With r2SCAN, we obtain for trirutile-type lithium hexafluorogermanate a cell volume per atom of 10 Å³ per atom. Experiment gives Li2GeF6 (P321) a volume of 10.48 Å³/atom (diffraction).

Calculations on La1 Mg1 Ni1 [No. 189] with r2SCAN yield a cell volume per atom of 22 Å³ per atom.